Calculated properties

When TaNbN (P4/nmm) is calculated with PET-OMat-S (machine-learned potential), the elastic stiffness constant C44 is 68.54 GPa, the Poisson's ratio from the Hill-averaged bulk and shear moduli is 0.352, the v_L (polycrystal) is 5.473 km s⁻¹, the polycrystalline transverse sound velocity is 2.617 km s⁻¹ and the Debye temperature from elastic constants is 369.2 K.
When NaAlSi (tetragonal anti-PbFCl type, P4/nmm) at ambient pressure is measured, the Debye temperature is 385 K (calorimetric, low-temperature heat capacity). When NaAlSi (P4/nmm, No. 129) (at 6 GPa) is calculated with PET-OMAD-S (machine-learned potential), the elastic stiffness constant C44 is 22.73 GPa, the Poisson's ratio from the Hill-averaged bulk and shear moduli is 0.301, the v_L (polycrystal) is 6.662 km s⁻¹, the polycrystalline transverse sound velocity is 3.556 km s⁻¹ and the Debye temperature from elastic constants is 449.4 K.
We ran PET-OMAD-S (machine-learned potential) on TaMo2 (I4/mmm, No. 139) (on the lattice of WMo2) and found that its elastic stiffness constant C44 is 80.91 GPa, its Poisson's ratio from the Hill-averaged bulk and shear moduli is 0.345, its v_L (polycrystal) is 5.420 km s⁻¹, its polycrystalline transverse sound velocity is 2.635 km s⁻¹ and its Debye temperature from elastic constants is 353.9 K.
We ran GGA-PBEsol on HgZnSSe (P3m1, No. 156) and found that its elastic stiffness constant C44 is 18.00 GPa, its Poisson's ratio from the Hill-averaged bulk and shear moduli is 0.348, its v_L (polycrystal) is 3.607 km s⁻¹, its polycrystalline transverse sound velocity is 1.739 km s⁻¹ and its Debye temperature from elastic constants is 202.4 K.
We ran GGA-PBEsol on VCoSi (F-43m, No. 216) and found that its elastic stiffness constant C44 is 118.2 GPa, its Poisson's ratio from the Hill-averaged bulk and shear moduli is 0.272, its v_L (polycrystal) is 7.772 km s⁻¹, its polycrystalline transverse sound velocity is 4.347 km s⁻¹ and its Debye temperature from elastic constants is 615.2 K.
When WMoCAl (P3m1, No. 156) is calculated with MACE-MPA-0 (machine-learned potential), the elastic stiffness constant C44 is 92.00 GPa, the Poisson's ratio from the Hill-averaged bulk and shear moduli is 0.304, the v_L (polycrystal) is 5.825 km s⁻¹, the polycrystalline transverse sound velocity is 3.088 km s⁻¹ and the Debye temperature from elastic constants is 435.5 K.
When AlMo3 (P4/mmm, No. 123) is calculated with EAM (force field) (remark: doubtful: it relaxed to a cell whose proportions differ from the given one's by over 8%), the elastic stiffness constant C44 is 77.89 GPa, the Poisson's ratio from the Hill-averaged bulk and shear moduli is 0.303, the v_L (polycrystal) is 5.880 km s⁻¹, the polycrystalline transverse sound velocity is 3.127 km s⁻¹ and the Debye temperature from elastic constants is 413.0 K.
When tetragonal PtS is calculated with GGA-PBEsol, the elastic stiffness constant C44 is 28.54 GPa, the Poisson's ratio from the Hill-averaged bulk and shear moduli is 0.395, the v_L (polycrystal) is 4.343 km s⁻¹, the polycrystalline transverse sound velocity is 1.812 km s⁻¹ and the Debye temperature from elastic constants is 231.6 K.
Experiment gives GaSb (F-43m) at ambient pressure a C44 of 43.22 GPa (single crystal, 300 K), a longitudinal speed of sound of 4.3 km/s, a transverse speed of sound of 2.52 km/s and a Debye temperature of 266 K. Experiment gives GaSb (sphalerite, F-43m) at ambient pressure a Poisson's ratio of 0.3. When zinc blende GaSb (at 3 GPa) is calculated with GGA-PBEsol, the elastic stiffness constant C44 is 42.69 GPa, the Poisson's ratio from the Hill-averaged bulk and shear moduli is 0.287, the v_L (polycrystal) is 4.344 km s⁻¹, the polycrystalline transverse sound velocity is 2.373 km s⁻¹ and the Debye temperature from elastic constants is 262.2 K.
We ran SevenNet-l3i5 (machine-learned potential) on W3Nb2 (R-3m) and found that its elastic stiffness constant C44 is 59.78 GPa, its Poisson's ratio from the Hill-averaged bulk and shear moduli is 0.394, its v_L (polycrystal) is 4.708 km s⁻¹, its polycrystalline transverse sound velocity is 1.973 km s⁻¹ and its Debye temperature from elastic constants is 259.4 K.
We ran PET-OMat-S (machine-learned potential) on RuNiAl2 (P4/mmm, No. 123) and found that its elastic stiffness constant C44 is 104.7 GPa, its Poisson's ratio from the Hill-averaged bulk and shear moduli is 0.262, its v_L (polycrystal) is 6.587 km s⁻¹, its polycrystalline transverse sound velocity is 3.743 km s⁻¹ and its Debye temperature from elastic constants is 528.7 K.
We ran PET-OMat-S (machine-learned potential) on TaTiC (P3m1, No. 156) (remark: doubtful: the cell is unstable against strain in DFT) and found that its elastic stiffness constant C44 is 54.08 GPa, its Poisson's ratio from the Hill-averaged bulk and shear moduli is 0.303, its v_L (polycrystal) is 5.478 km s⁻¹, its polycrystalline transverse sound velocity is 2.912 km s⁻¹ and its Debye temperature from elastic constants is 406.4 K.
We ran PET-OMAD-S (machine-learned potential) on Al2NP (R-3m, No. 166) and found that its elastic stiffness constant C44 is 96.67 GPa, its Poisson's ratio from the Hill-averaged bulk and shear moduli is 0.347, its v_L (polycrystal) is 8.130 km s⁻¹, its polycrystalline transverse sound velocity is 3.939 km s⁻¹ and its Debye temperature from elastic constants is 578.4 K.
Experimentally, CaWO4 (I41/a) has a C44 of 34 GPa (single crystal, 293 K), a Poisson's ratio of 0.293 (tetragonal, 295 K, Hill average of single-crystal elastic constants), a longitudinal speed of sound of 4.697 km/s (tetragonal, 293 K, Hill average of single-crystal elastic constants), a transverse speed of sound of 2.466 km/s (tetragonal, 293 K, Hill average of single-crystal elastic constants) and a Debye temperature of 349.1 K (tetragonal, 293 K, from elastic constants, Hill average of single-crystal elastic constants). We ran PET-OMAD-S (machine-learned potential) on tetragonal CaWO4 and found that its elastic stiffness constant C44 is 28.54 GPa, its Poisson's ratio from the Hill-averaged bulk and shear moduli is 0.345, its v_L (polycrystal) is 4.380 km s⁻¹, its polycrystalline transverse sound velocity is 2.133 km s⁻¹ and its Debye temperature from elastic constants is 304.9 K.
When RhCuAl2 (Fm-3m) is calculated with GGA-PBEsol, the elastic stiffness constant C44 is 104.8 GPa, the orientationally averaged unscreened plasma frequency is 7.324 eV, the ρ_0λ averaged over transport directions is 8.156 10⁻¹⁶ Ω m² and the Poisson's ratio from the Hill-averaged bulk and shear moduli is 0.355.
When ZnSnAs2 (I-42d) is measured, the transverse speed of sound is 2.49 km/s and the Debye temperature is 271 K (chalcopyrite, calorimetric, 0 K value, low-temperature specific heat). We ran GGA-PBEsol on chalcopyrite ZnSnAs2 and found that its elastic stiffness constant C44 is 42.14 GPa, its Poisson's ratio from the Hill-averaged bulk and shear moduli is 0.277, its v_L (polycrystal) is 4.333 km s⁻¹, its polycrystalline transverse sound velocity is 2.405 km s⁻¹ and its Debye temperature from elastic constants is 272.5 K.
We ran GGA-PBEsol on full-Heusler ScNi2Sn and found that its elastic stiffness constant C44 is 80.81 GPa, its Poisson's ratio from the Hill-averaged bulk and shear moduli is 0.323, its v_L (polycrystal) is 5.281 km s⁻¹, its polycrystalline transverse sound velocity is 2.699 km s⁻¹ and its Debye temperature from elastic constants is 367.2 K.
We ran GGA-PBEsol on B2NAs (P-4m2, No. 115) (+2% biaxial strain in the (001) plane) and found that its elastic stiffness constant C44 is 174.7 GPa, its energy relative to the unstrained structure is 9.838 meV/atom, its average in-plane stress (tensile positive) is 8.179 GPa, its Poisson's ratio from the Hill-averaged bulk and shear moduli is 0.160, its v_L (polycrystal) is 9.181 km s⁻¹ and its polycrystalline transverse sound velocity is 5.840 km s⁻¹.
When HfVNbN3 (I4mm, No. 107) is calculated with MACE-MPA-0 (machine-learned potential) (remark: not the ground state), the elastic stiffness constant C44 is 65.35 GPa, the Poisson's ratio from the Hill-averaged bulk and shear moduli is 0.337, the v_L (polycrystal) is 6.773 km s⁻¹, the polycrystalline transverse sound velocity is 3.356 km s⁻¹ and the Debye temperature from elastic constants is 508.7 K.
When TiW2 (P-3m1, No. 164) is calculated with MACE-MPA-0 (machine-learned potential), the elastic stiffness constant C44 is 111.7 GPa, the Poisson's ratio from the Hill-averaged bulk and shear moduli is 0.331, the v_L (polycrystal) is 5.164 km s⁻¹, the polycrystalline transverse sound velocity is 2.594 km s⁻¹ and the Debye temperature from elastic constants is 343.1 K.
We ran r²SCAN on B2 CaCd (Pm-3m, No. 221) and found that its elastic stiffness constant C44 is 32.28 GPa, its orientationally averaged unscreened plasma frequency is 6.484 eV, its ρ_0λ averaged over transport directions is 10.57 10⁻¹⁶ Ω m², its Poisson's ratio from the Hill-averaged bulk and shear moduli is 0.247, its v_L (polycrystal) is 3.716 km s⁻¹ and its polycrystalline transverse sound velocity is 2.154 km s⁻¹.
When TiPtCoAl (P4mm, No. 99) is calculated with PET-OMat-S (machine-learned potential), the elastic stiffness constant C44 is 77.35 GPa, the Poisson's ratio from the Hill-averaged bulk and shear moduli is 0.355, the v_L (polycrystal) is 4.682 km s⁻¹, the polycrystalline transverse sound velocity is 2.219 km s⁻¹ and the Debye temperature from elastic constants is 307.4 K.
When NaLi2P (Fm-3m, No. 225) is calculated with GGA-PBEsol, the elastic stiffness constant C44 is 34.07 GPa, the Poisson's ratio from the Hill-averaged bulk and shear moduli is 0.203, the v_L (polycrystal) is 6.539 km s⁻¹, the polycrystalline transverse sound velocity is 3.993 km s⁻¹ and the Debye temperature from elastic constants is 533.1 K.
When NbWMo2 (Fm-3m, No. 225) is calculated with GGA-PBEsol, the elastic stiffness constant C44 is 100.6 GPa, the Poisson's ratio from the Hill-averaged bulk and shear moduli is 0.305, the v_L (polycrystal) is 5.927 km s⁻¹, the polycrystalline transverse sound velocity is 3.141 km s⁻¹ and the Debye temperature from elastic constants is 415.9 K.
In the lab, AgGaSe2 (I-42d) shows a C44 of 21.2 GPa (inelastic neutron scattering) and a Debye temperature of 156 K (chalcopyrite). When chalcopyrite AgGaSe2 (I-42d) is calculated with PET-OMAD-S (machine-learned potential), the elastic stiffness constant C44 is 16.83 GPa, the Poisson's ratio from the Hill-averaged bulk and shear moduli is 0.375, the v_L (polycrystal) is 3.674 km s⁻¹, the polycrystalline transverse sound velocity is 1.641 km s⁻¹ and the Debye temperature from elastic constants is 190.2 K.
We ran PET-OMAD-S (machine-learned potential) on LiGaS2 (I-42d, No. 122) and found that its elastic stiffness constant C44 is 32.98 GPa, its Poisson's ratio from the Hill-averaged bulk and shear moduli is 0.294, its v_L (polycrystal) is 4.997 km s⁻¹, its polycrystalline transverse sound velocity is 2.700 km s⁻¹ and its Debye temperature from elastic constants is 332.3 K.
We ran PET-OMAD-S (machine-learned potential) on MgGeS3 (R-3, No. 148) and found that its elastic stiffness constant C44 is 28.66 GPa, its Poisson's ratio from the Hill-averaged bulk and shear moduli is 0.313, its v_L (polycrystal) is 5.886 km s⁻¹, its polycrystalline transverse sound velocity is 3.070 km s⁻¹ and its Debye temperature from elastic constants is 385.0 K.
We ran LDA on B2 TaMo (on the lattice of WMo) and found that its elastic stiffness constant C44 is 95.91 GPa, its Poisson's ratio from the Hill-averaged bulk and shear moduli is 0.336, its v_L (polycrystal) is 5.541 km s⁻¹, its polycrystalline transverse sound velocity is 2.751 km s⁻¹ and its Debye temperature from elastic constants is 371.4 K.
When ZrPtGe (F-43m, No. 216) is calculated with PW91, the elastic stiffness constant C44 is 72.06 GPa, the Poisson's ratio from the Hill-averaged bulk and shear moduli is 0.321, the v_L (polycrystal) is 4.731 km s⁻¹, the polycrystalline transverse sound velocity is 2.429 km s⁻¹ and the Debye temperature from elastic constants is 298.3 K.
We ran GGA-PBE on rock salt CaS (Fm-3m, No. 225) (at 3 GPa) and found that its elastic stiffness constant C44 is 34.04 GPa, its Poisson's ratio from the Hill-averaged bulk and shear moduli is 0.239, its v_L (polycrystal) is 6.873 km s⁻¹, its polycrystalline transverse sound velocity is 4.025 km s⁻¹ and its Debye temperature from elastic constants is 472.8 K.
When Al3P2As (P3m1) is calculated with PET-OMAD-S (machine-learned potential), the elastic stiffness constant C44 is 35.00 GPa, the Poisson's ratio from the Hill-averaged bulk and shear moduli is 0.280, the theoretical Vickers hardness (H_v, empirical model) is 6.054 GPa, the v_L (polycrystal) is 6.803 km s⁻¹, the polycrystalline transverse sound velocity is 3.759 km s⁻¹ and the Debye temperature from elastic constants is 450.2 K.
When Au (Fm-3m) is measured, the C44 is 42 GPa (fcc), the plasma energy is 8.83 eV (optical constants), the Poisson's ratio is 0.42 (hard drawn), the longitudinal speed of sound is 3240 m/s, or 3.24 km/s (293 K, hard-drawn) and the transverse speed of sound is 1200 m/s (293 K, hard drawn). We ran LDA on Au (Fm-3m, No. 225) and found that its elastic stiffness constant C44 is 52.91 GPa, its orientationally averaged unscreened plasma frequency is 9.121 eV, its ρ_0λ averaged over transport directions is 8.309 10⁻¹⁶ Ω m², its Poisson's ratio from the Hill-averaged bulk and shear moduli is 0.425, its v_L (polycrystal) is 3.448 km s⁻¹ and its polycrystalline transverse sound velocity is 1.245 km s⁻¹.